* ordered Ge0.5Si0.5O2 in I4_1md, #109: revPBE+D3(BJ) CBM effective mass 0.33 m0
* tin(IV) oxide (SnO2), two-dimensional structure: rVV10 ionization energy 8.5 eV
* Ti4NbN5 in R-3m, #166, under uniaxial strain of -1.6% in the [0001] direction: PBEsol unit cell dimension a 3.004 Å, c-axis lattice parameter 36.39 Å, density 6.208 g/cm3, mean nearest-neighbour (NN) spacing 2.105 Å, shortest Nb nearest-neighbour distance 2.180 Å, distance from Nb to its farthest first-shell neighbor 2.180 Å
* SnPbSSe in Pm, #6, under uniaxial strain of -1.5% in the [010] direction: LDA volume per atom 25 Å^3/atom
* SnHg2S3 in Immm, #71: PET-MAD-S 1.6 (machine-learned potential) volume per atom 22 Å^3/atom
* CuBiTeCl2 in Cmcm, #63: rev-vdW-DF2 CBM effective mass 0.35 m0
* NaMnVF6 in P4_2nm, #102, +1% (001) biaxial strain: HSEsol magnetic moment 0.8 Bohr magnetons per atom
* dipotassium telluride (K2Te) in Fm-3m, #225, external pressure of 2 GPa: HSE06 calculated VBM–CBM gap 3.1 eV
* SrCaPI in Pmm2: PBE+D3(BJ) formation enthalpy -1.2 eV atom⁻¹
* RbLaZr2O6 in Amm2: LDA (remark: doubtful: it includes the strain energy of another functional's geometry) formation enthalpy -3.5 eV atom⁻¹
* NaZnP in P4/nmm, -1.5% uniaxial strain along [001]: HSE06@PBE calculated VBM–CBM gap 1.6 eV
* VO2 in P42/mnm, on the lattice of SnO2: PBE (remark: without LO-TO splitting) ω_max(Γ) 425 cm-1; vs measured: unstrained VO2 (low-temperature phase, P21/c): highest zone-centre phonon = 710 cm⁻¹ (infrared-active, E perpendicular to a_m, infrared spectroscopy)
* SnSeTe, two-dimensional structure: LDA (remark: without LO-TO splitting) ω_max(Γ) 227 cm-1
* Mn2CuNiIn8 in P422, #89: PBE density 7.856 g/cm3, mean nearest-neighbour (NN) spacing 2.766 Å, unit cell dimension a 6.530 Å, c-axis lattice parameter 5.703 Å, average distance from the Ni site to its 10 nearest neighbors 2.775 Å
* Cr5Te8 in P-3m1, #164: HSE06 magnetic moment 1.1 Bohr magnetons per atom; vs measured: CrTe1.6 (alloy, C2/m): saturation moment per atom = 0.9231 μB (saturation magnetization)
* GaAlBAs3 in P3m1, #156: PET-MAD-S 1.6 (machine-learned potential) c44 45.74 GPa